Q: What does r²SCAN give for orthorhombic B5N4P [Imm2]?
A: The average volume per atom is 7 Å³/atom.

Task: estimate the SevenNet-0 (machine-learned potential) result for tetragonal BaZnGa2Al [I-4m2].
Answer: ΔHf -0.4 eV/atom

Task: estimate the LDA result for rhombohedral Zn6SeTe5 [R3].
Answer: average volume per atom 26 Å³/atom

Q: What does r2SCAN+D3(BJ) give for orthorhombic elemental fluorine [Cmce] (at 2 GPa)?
A: The average volume per atom is 12 Å³/atom.

Q: What does PBEsol give for orthorhombic ordered Sn0.25Ge0.75 [Cmcm]?
A: The electronic DOS in a window of about ±0.2 eV centered on the Fermi energy is 0.041 states/eV per atom.

Q: What does HSE06 give for orthorhombic IrRh3 [Cmmm]?
A: The electronic DOS in a window of about ±0.2 eV centered on the Fermi energy is 0.884 states/eV per atom and the average vF is 6.532 10⁵ m/s.

Task: estimate the r²SCAN result for tetragonal AgNi2VS4 [P-42m] (+1.2% uniaxial strain along [110]).
Answer: net magnetic moment μ 0.2 μ_B/atom

Q: What does HSE06 give for trigonal tin monocarbide [P3m1] (+0.8% biaxial strain in the (0001) plane)?
A: The calculated minimum direct energy gap is 1.553 eV.

Q: What does r²SCAN give for tetragonal NaCd2GaO4 [I-42m] (on the lattice of AgCd2GaO4)?
A: The lowest Γ-point phonon frequency excluding acoustic modes (imaginary reported as negative) is 96.06 cm⁻¹.

Task: estimate the r2SCAN+D3(BJ) result for pyrite-type GeN2 (+1.5% biaxial strain in the (001) plane).
Answer: energy relative to the unstrained structure 7.210 meV/atom and avg. in-plane stress (+ = tension) 8.765 GPa

Q: What does r2SCANh give for rhombohedral gadolinium orthogallate [R-3c] (on the lattice of GdAlO3)?
A: The calculated energy gap is 6.5 eV.

Task: estimate the BLYP result for rhombohedral Au2AgZn [R-3m].
Answer: electronic DOS in a window of about ±0.2 eV centered on the Fermi energy 0.275 states/eV per atom, average vF 11.39 10⁵ m/s, orientationally averaged unscreened plasma frequency 8.415 eV, ωp (basal plane) 8.202 eV, bare c-axis plasma frequency ωp,c 8.825 eV and direction-averaged ρλ 9.431 10⁻¹⁶ Ω m²

Q: What does HSE06 give for chalcopyrite AgGaS2 [I-42d] (+2.4% uniaxial strain along [110]) (remark: without LO-TO splitting)?
A: The highest-frequency Γ mode without LO–TO splitting is 361 cm⁻¹.
Experiment gives unstrained AgGaS2 (I-42d) a highest zone-centre phonon of 368 cm⁻¹ (a transverse E mode).

Q: What does WC give for LiTaOsPb [F-43m]?
A: The me* is 0.47 m₀.

Task: estimate the r²SCAN result for monoclinic ordered Sc2P0.5As0.5Bi [P2/m] (at 1 GPa).
Answer: calculated energy gap 0.0 eV

Q: What does r²SCAN give for FrInS2 [C2/c]?
A: The lowest Γ-point phonon frequency excluding acoustic modes (imaginary reported as negative) is 13.99 cm⁻¹, the orientationally averaged electronic relative permittivity εr,∞ is 3.664 and the orientationally averaged refractive index in the long-wavelength limit is 1.914.

Task: estimate the PBEsol result for Ga2Te5 [I4/m] (+1.2% biaxial strain in the (001) plane).
Answer: energy relative to the unstrained structure 0.879 meV/atom and avg. in-plane stress (+ = tension) 0.521 GPa

Task: estimate the PBEsol result for K2Mg2Si2O7 [P-31m].
Answer: calculated energy gap 5.1 eV

Q: What does r²SCAN give for tetragonal Mo2WB2 [P4/mbm]?
A: The average volume per atom is 11 Å³/atom.

Task: estimate the r2SCAN+rVV10 result for monoclinic MgNbVO2F8 [Cm].
Answer: average volume per atom 15 Å³/atom

Task: estimate the LDA result for hexagonal SnBeSe2 [P63mc].
Answer: ΔHf -0.5 eV/atom

Q: What does HSE12 give for orthorhombic ordered Ba0.75Sr0.25HfO3 [Amm2] (+3.6% biaxial strain in the (001) plane, other dimensions held)?
A: The calculated energy gap is 5.5 eV.

Task: estimate the PBEsol result for hexagonal HfNbC2 [P-6m2].
Answer: intrinsic resistivity at 300 K 18 uOhm cm

Q: What does HSE12s give for CuAl2 [Cmmm]?
A: The average volume per atom is 15 Å³/atom.
In the lab, CuAl2 (I4/mcm) shows a volume of 14.96 Å³/atom (diffraction).

Task: estimate the rVV10 result for trigonal Hf3Sn2SSe9 [P3m1].
Answer: lowest Γ-point phonon frequency excluding acoustic modes (imaginary reported as negative) 11.17 cm⁻¹

Q: What does vdW-DF2 give for tetragonal Y4Ir2AgAuC2 [I4/mmm]?
A: The average volume per atom is 21 Å³/atom.

Q: What does PBEsol+SOC give for trigonal Mn9CoPt2 [P-3m1] (remark: not the ground state)?
A: The electronic DOS in a window of about ±0.4 eV centered on the Fermi energy is 1.247 states/eV per atom, the maximum site-projected spin moment is 1.083 μB and the highest atom-resolved orbital moment mL in absolute value is 0.016 μB.

Q: What does HSE12s+SOC give for La4Ga4O4Se3S5 [Pm]?
A: The energy relative to the composition-weighted average of LaGaOS2 and LaGaOSe2 in their Pbcm forms is 8.917 meV/atom.

Task: estimate the optB86b-vdW result for zinc-blende cadmium(II) selenide [F-43m] (-3% uniaxial strain along [110]).
Answer: energy relative to the unstrained structure 3.317 meV/atom and uniaxial stress (+ tensile, − compressive) -1.220 GPa

Task: estimate the LDA result for Sc3Hf2AlRh6 [Immm].
Answer: electronic DOS in a window of about ±0.4 eV centered on the Fermi energy 0.591 states/eV per atom

Q: What does r2SCAN+rVV10 give for monoclinic Mo2ReSSe5 [Cm]?
A: The average volume per atom is 20 Å³/atom.

Task: estimate the MACE-MPA-0 (machine-learned potential) result for monoclinic CoAlSi [P21/m] (at 3 GPa).
Answer: average volume per atom 13 Å³/atom